DFT results

Task: estimate the PBE+D3(BJ) result for a neutral Se vacancy in MnBi2Se2Te2 (R-3m) (28-atom cell).
Answer: avg. 1NN radial relaxation around the defect (+ outward, − inward) -0.017 Å and greatest distance moved by any host atom 0.184 Å

Q: What does MACE-MPA-0 (machine-learned potential) give for Y3ScGaInN6 (#8)?
A: The V/N is 13.1 A^3/atom.

Q: What does B3LYP give for Ge_Al in Cs2AgAlCl6 (#225) (1 in 4)?
A: The calculated largest energy gap near the Fermi level is 2.570 eV, the calculated HOMO-LUMO energy gap ΔEHL is 0.800 eV and the maximum spin magnetic moment on a single atom is 0.174 Bohr magnetons.

Q: What does PBE+D3(BJ) give for PtSSe (#11) (remark: doubtful)?
A: The density of electronic states g(E) within roughly 0.2 eV on either side of the Fermi level is 0.152 states/eV per atom.

Task: estimate the r2SCAN result for the (001) surface of magnesium oxide (17.0 Å film).
Answer: EA 1.22 eV
In experiments on MgO (Fm-3m), the electron affinity is 1 eV.

Task: estimate the vdW-DF2 result for KCu4S3 (#123) (remark: doubtful).
Answer: density of electronic states g(E) within roughly 0.4 eV on either side of the Fermi level 0.399 states/eV per atom

Q: What does LDA give for V_N^0 (site 2 of 4) in Si2GeN4 (#11) (28-atom cell)?
A: The avg. 1NN radial relaxation around the defect (+ outward, − inward) is -0.082 Å and the greatest distance moved by any host atom is 0.240 Å.

Q: What does HSE06@PBE give for a freestanding sheet of SnBeS2 (#8) (1 layer) (remark: doubtful)?
A: The EA is 4.04 eV.

Task: estimate the PBE result for the (11-20) surface of SiSn (#156) (4.3 Å film, hydrogen-capped).
Answer: excess energy per unit surface area vs. the bulk and free H2 molecules 0.148 J/m2

Task: estimate the PBE+D3(BJ) result for a freestanding sheet of ScNbSe2Te2 (#31) (1 layer) (remark: doubtful).
Answer: density of electronic states g(E) within roughly 0.2 eV on either side of the Fermi level 0.363 states/eV per atom

Q: What does PET-OMat-S (machine-learned potential) give for the (001) surface of FeB-type YNi (8.1 Å film)?
A: The specific surface energy is 1.17 J/m2.

Q: What does PBEsol give for the (111) surface of alpha-iron (14.6 Å film)?
A: The calculated electronic band gap is 0.00 eV.
As measured, bulk Fe (Im-3m) has a band gap of 0 eV (a metal, no gap).

Q: What does r2SCAN give for the (100) surface of monoclinic InGaO3 (19.1 Å film)?
A: The specific surface energy is 0.59 J/m2.

Task: estimate the LDA result for the (010) surface of TaW (#67) (11.5 Å film).
Answer: work function Φ 5.05 eV

Q: What does PBE give for Cu3NbSe2S2 (#35)?
A: The avg. distance from Se to its 4 NNs is 2.486 Å.

Task: estimate the PBEsol result for the (100) surface of Ti3Pt3Ge2Si (#119) (8.4 Å film).
Answer: ionization energy 4.36 eV

Q: What does PBEsol give for Al substituting for Ti in TiO2 (I41/amd) (under +2.4% of biaxial strain in the (001) plane, 1 in 8)?
A: The total spin moment per cell is 0.997 Bohr magnetons and the maximum spin magnetic moment on a single atom is 0.109 Bohr magnetons.

Q: What does HSE06 give for a freestanding sheet of HfZr2TiS8?
A: The EA is 5.21 eV.

Task: estimate the WC result for a neutral Zn-on-Mg antisite (site 4 of 4) in Mg7ZnO8 (Cmmm) (64-atom cell).
Answer: calculated largest energy gap near the Fermi level 3.660 eV and calculated HOMO-LUMO energy gap ΔEHL 3.660 eV

Task: estimate the PBEsol0 result for 2H-molybdenum disulphide (under +2.4% of biaxial strain in the (0001) plane).
Answer: calculated largest energy gap near the Fermi level 1.839 eV and calculated HOMO-LUMO energy gap ΔEHL 1.839 eV

Task: estimate the PBEsol result for the (001) surface of Co2AgCu2 (C2/m) (4.3 Å film).
Answer: work function Φ 4.25 eV

Task: estimate the r2SCAN+SOC result for the (10-10) surface of WZ indium arsenide (14.9 Å film) (remark: doubtful: it includes the strain energy of another functional's geometry).
Answer: specific surface energy 0.50 J/m2
As measured, InAs (F-43m) has a surface energy of 0.43 J/m² (single crystal, (110) face, indentation).

Q: What does PBEsol give for VCr3B3C (#38)?
A: The lattice parameter a is 5.765 Å, the unit-cell parameter b is 2.934 Å, the lattice constant c is 7.732 Å, the theoretical density is 6.383 g cm⁻³, the average nearest-neighbor distance is 1.935 Å and the shortest interatomic distance is 1.723 Å.

Task: estimate the rev-vdW-DF2 result for Ga_Al in RuPtAl2 (#225) (25% Ga).
Answer: density of electronic states g(E) within roughly 0.4 eV on either side of the Fermi level 0.390 states/eV per atom

Task: estimate the PBEsol result for V_Au^0 in SrAu2O4 (#88) (28-atom cell).
Answer: total spin moment per cell 3.001 Bohr magnetons and maximum spin magnetic moment on a single atom 0.402 Bohr magnetons

Task: estimate the HSE06@PBE result for a freestanding sheet of LiO4I (#88) (1 layer).
Answer: EA 5.14 eV

Q: What does PET-OMat-S (machine-learned potential) give for Hf4Tl2Sn (#65)?
A: The formation energy from the elements is 0.10 eV per atom.

Task: estimate the PBE result for the (0001) surface of corundum-type indium(III) oxide (12.1 Å film) (remark: doubtful: it includes the strain energy of another functional's geometry).
Answer: specific surface energy 1.08 J/m2

Task: estimate the PBE result for a freestanding sheet of SiSSe.
Answer: lattice parameter a 3.405 Å and geometric thickness (center to center of the outermost atoms) 2.759 Å

Q: What does PBEsol give for LuInAl2O6 (#146)?
A: The transverse elastic wave velocity in the polycrystal is 3.724 km s⁻¹ and the θD from the mean sound velocity is 569.4 K.

Task: estimate the HSE06@PBE result for the (100) surface of Al3PAs2 (#119) (7.9 Å film).
Answer: calculated electronic band gap 1.89 eV

Task: estimate the PBE result for N_O (next to 1 Ti and 1 Zr) in Ba2ZrTiO6 (#99) (8.33% N).
Answer: lattice parameter a 5.821 Å, lattice constant c 4.286 Å, mean distance between the dopant and its 2 nearest neighbours 2.107 Å and atomic volume change ΔΩ/Ω0 1.249 %